{"compound": "rock-salt lutetium nitride", "method": "hybrid DFT (HSE06)", "highest zone-centre vibrational wavenumber from HSE06, excluding the LO shift [cm⁻¹]": 224, "HSE06 integrated intensity of the strongest infrared band [km/mol per formula unit]": 3786, "volume-normalised total infrared band strength at the HSE06 level [km/mol per Å³]": 140.72, "HSE06 intensity of the strongest IR band as a share of the total IR intensity [%]": 100, "position of the strongest IR peak (HSE06) [cm⁻¹]": 224, "observed": "LuN (Fm-3m): highest zone-centre phonon 273 cm⁻¹ (film, far-infrared FTIR)"}
{"compound": "Cd5Te4S", "space_group": "R3m", "method": "hybrid DFT (HSE06)", "highest zone-centre vibrational wavenumber from HSE06, excluding the LO shift [cm⁻¹]": 267, "HSE06 integrated intensity of the strongest infrared band [km/mol per formula unit]": 390, "volume-normalised total infrared band strength at the HSE06 level [km/mol per Å³]": 5.18, "HSE06 intensity of the strongest IR band as a share of the total IR intensity [%]": 23}